{"formula": "manganotapiolite (manganese tantalate)", "xc": "derived from a Pourbaix diagram (r2SCAN+U, with tabulated energies of ions and oxides)", "maximum Pourbaix decomposition energy per Mn atom at pH 0 from 1.23 to 1.8 V [eV]": 2.27}